{"compound": "Zr2IrAuSn2", "space_group": "No. 160", "method": "DFT (PBEsol)", "atomic volume [Å³ per atom]": 21.5}
{"compound": "ordered InSe0.5S0.5", "space_group": "No. 160", "method": "PET-MAD-S 1.6+D3(BJ) (machine-learned potential)", "atomic volume [Å³ per atom]": 27.7}
{"compound": "HfReS2Te2", "space_group": "Imm2", "method": "DFT (PBE)", "atomic volume [Å³ per atom]": 25.1}
{"compound": "Pb2SiGeO6", "space_group": "Cm", "method": "DFT-LDA", "atomic volume [Å³ per atom]": 13.9}
{"compound": "Ga2Al3As4Sb", "space_group": "R3m", "method": "MACE-MPA-0 (machine-learned potential)", "atomic volume [Å³ per atom]": 24.5}
{"compound": "Ta4Nb2C2N", "space_group": "No. 1", "method": "MACE-MPA-0 (machine-learned potential)", "atomic volume [Å³ per atom]": 13.9}
{"compound": "AlBP2", "space_group": "No. 115", "method": "PET-OMat-S (machine-learned potential)", "atomic volume [Å³ per atom]": 16.0}
{"compound": "InAlS3", "space_group": "No. 161", "method": "PET-OMat-S+D3(BJ) (machine-learned potential)", "atomic volume [Å³ per atom]": 19.2}
{"compound": "PdPtSi", "space_group": "P-62m", "method": "MACE-MPA-0 (machine-learned potential)", "atomic volume [Å³ per atom]": 14.7}
{"compound": "Pt3CoSi4", "space_group": "P21/m", "method": "DFT (PBE)", "atomic volume [Å³ per atom]": 14.4}
{"compound": "ordered Cd0.125Hg0.625Zn0.25S0.5Se0.5", "space_group": "No. 38", "method": "r2SCAN meta-GGA", "atomic volume [Å³ per atom]": 25.9}
{"compound": "Ca2Si", "space_group": "Fm-3m", "method": "MACE-MPA-0+D3(BJ) (machine-learned potential)", "atomic volume [Å³ per atom]": 28.8}
{"compound": "quartz (SiO2)", "space_group": "No. 152", "method": "rigid-ion Morse (force field)", "atomic volume [Å³ per atom]": 12.7, "experiment": "volume = 12.58 Å³/atom (298 K, diffraction)"}
{"compound": "ordered ScAl0.5Ga0.5O3", "space_group": "No. 8", "method": "r2SCAN meta-GGA", "atomic volume [Å³ per atom]": 11.0}
{"compound": "MoPt2-type VPt2", "method": "PET-OMAD-S (machine-learned potential)", "atomic volume [Å³ per atom]": 14.2, "experiment": "volume = 14.39 Å³/atom (diffraction)"}
{"compound": "ordered In0.6Ga0.2Al0.2Sb", "space_group": "No. 160", "method": "DFT (PBEsol)", "atomic volume [Å³ per atom]": 32.3}
{"compound": "LiYS2", "space_group": "R-3m", "method": "PET-OMat-S (machine-learned potential)", "atomic volume [Å³ per atom]": 20.4}
{"compound": "PbGeO4", "space_group": "No. 31", "method": "MACE-MPA-0 (machine-learned potential)", "atomic volume [Å³ per atom]": 12.2}
{"compound": "B1 AlAs", "method": "DFT (PBEsol)", "atomic volume [Å³ per atom]": 18.1, "experiment": "AlAs (F-43m): volume = 22.67 Å³/atom (diffraction)"}
{"compound": "ordered Na0.5Li0.5NbO3", "space_group": "No. 146", "method": "DFT (PBE)", "atomic volume [Å³ per atom]": 11.8}
{"compound": "WHfSe4", "space_group": "Cm", "method": "rev-vdW-DF2", "atomic volume [Å³ per atom]": 22.2}
{"compound": "spinel-type Fe2AlO4", "method": "PET-OMat-S (machine-learned potential)", "atomic volume [Å³ per atom]": 10.4}
{"compound": "zircon-type ScAsO4", "method": "DFT (PBEsol)", "atomic volume [Å³ per atom]": 11.6}
{"compound": "TiWN", "space_group": "No. 156", "method": "SevenNet-0 (machine-learned potential)", "atomic volume [Å³ per atom]": 11.9}
{"compound": "Nb2Se3", "space_group": "No. 11", "method": "r2SCAN+D3(BJ)-ATM", "atomic volume [Å³ per atom]": 20.3, "experiment": "volume = 20.02 Å³/atom (diffraction)"}
{"compound": "ordered ZnSi0.5Ge0.5N2", "space_group": "No. 4", "method": "PET-MAD-S 1.6 (machine-learned potential)", "atomic volume [Å³ per atom]": 11.4}
{"compound": "BaSrBiSb5", "space_group": "No. 123", "method": "DFT (PBE)", "atomic volume [Å³ per atom]": 31.2}
{"compound": "ordered In0.5Ga0.5P0.5As0.5", "space_group": "No. 25", "method": "DFT (PBEsol)", "atomic volume [Å³ per atom]": 23.9}
{"compound": "ordered Al0.25Ga0.75N", "space_group": "No. 1", "method": "GFN1-xTB (tight binding)", "atomic volume [Å³ per atom]": 12.8}
{"compound": "Ga2CO", "space_group": "No. 160", "method": "r2SCAN meta-GGA", "atomic volume [Å³ per atom]": 12.3}
{"compound": "ordered Hf0.5Ti0.5SnS4", "space_group": "No. 12", "method": "DFT (PBE)", "atomic volume [Å³ per atom]": 23.3}
{"compound": "PtCu4", "space_group": "No. 166", "method": "PET-OMat-S (machine-learned potential)", "atomic volume [Å³ per atom]": 12.8}